PET-MAD-S 1.6 (machine-learned potential) run on Zr3Ti3Ge2As in P-62m, +2% biaxial strain in the (0001) plane finished: average volume per atom = 18.5 Å³/atom
SCAN+rVV10 run on NaInO2 in I-42d (remark: doubtful: it relaxed to a cell whose proportions differ from the given one's by over 8%) finished: average volume per atom = 14.8 Å³/atom
DFT (PBEsol) run on Sn₃CoY₂ in Cm, #8 finished: average volume per atom = 22.5 Å³/atom
MACE-MPA-0 (machine-learned potential) run on HfBi₂SrO₆ in R3, #146 finished: average volume per atom = 16.1 Å³/atom
r2SCAN+SOC run on η-AuSn4 in Ccce finished: average volume per atom = 25.4 Å³/atom; vs experiment: AuSn4 (Aea2): volume 24.84 Å³/atom (diffraction)
hybrid DFT (HSE06) run on hexagonal MgB₂ finished: average volume per atom = 9.5 Å³/atom; vs experiment: volume 9.68 Å³/atom (diffraction)
r2SCAN+rVV10 run on Ge₆SSeTe₄ in P3m1, #156, -1% biaxial strain in the (0001) plane finished: average volume per atom = 25.1 Å³/atom
DFT (PBEsol) run on Al₄GaN₂As₃ in I4̄m2, #119 finished: average volume per atom = 16.8 Å³/atom